| Formula | Symmetry | System | Method | Volume per atom [Å³ per atom] | experiment |
|---|---|---|---|---|---|
| ZnBePb₂Se₄ | Pmmm | - | MACE-MPA-0 (machine-learned potential) | 25.0 | - |
| C₄N₅S₃ | P1̄ | -1% (100) biaxial strain | rVV10 | 13.4 | unstrained C4N5S3 (P-1): volume = 14.26 Å³/atom (293 K, diffraction) |
| Mo₂VSn₂Te₁₀ | P3̄m1 | - | rVV10 | 28.9 | - |
| β-BiAgSe₂ | - | P = 3 GPa | r²SCAN | 23.8 | BiAgSe2 (R-3m) at ambient pressure: volume = 24.77 Å³/atom (diffraction) |